Mo3Zn2O8 (space group P63mc, #186) / HSE06+D3 / cell volume per atom 10.7 Å^3/atom [measured: volume 11.03 Å³/atom (293 K, diffraction)]
GaSm4SbS9 (space group Aea2, #41) / HSEsol / cell volume per atom 22.2 Å^3/atom [measured: volume 22.52 Å³/atom (293 K, diffraction)]
orthorhombic BaSi2O5 / GGA-PBE / cell volume per atom 15.6 Å^3/atom [measured: volume 15.05 Å³/atom (diffraction)]
spinel Cr2ZnS4 / revTPSS / cell volume per atom 17.7 Å^3/atom [measured: volume 17.78 Å³/atom (diffraction)]
dimorphite (As4S3) / SCAN / cell volume per atom 28.2 Å^3/atom [measured: volume 26.08 Å³/atom (diffraction)]
fluorite-type SrCl2 (space group Fm-3m, #225) / HSE06+D3 / cell volume per atom 27.4 Å^3/atom [measured: volume 28.23 Å³/atom (diffraction)]
cubic Rb2TeI6 / r2SCANh / cell volume per atom 45.1 Å^3/atom
ZnSeO3 (space group Pbca, #61) / GGA-PBEsol / cell volume per atom 13.4 Å^3/atom [measured: volume 13.40 Å³/atom (diffraction)]
TiRu2Ge (space group Fm-3m, #225) / GGA-PBEsol / cell volume per atom 13.6 Å^3/atom
Pt2B (space group P63/mmc, #194) / RPBE / cell volume per atom 13.2 Å^3/atom
AlB2-type ZrB2 / GGA-PBE / cell volume per atom 10.3 Å^3/atom [measured: volume 10.18 Å³/atom (diffraction)]
Sn4Ba8S15 (space group Pca21, #29) / PBE0 / cell volume per atom 29.4 Å^3/atom
Na2Be4B4O11 (space group P1, #1) / GGA-PBEsol / cell volume per atom 9.6 Å^3/atom
orthorhombic GaNdO3 / r2SCAN0 / cell volume per atom 11.3 Å^3/atom [measured: volume 11.44 Å³/atom (diffraction)]
half-Heusler SnIrMn / revPBE+D3 / cell volume per atom 18.7 Å^3/atom [measured: volume 19.69 Å³/atom (diffraction)]
AlCr2C MAX phase / r2SCAN+D3 / cell volume per atom 11.1 Å^3/atom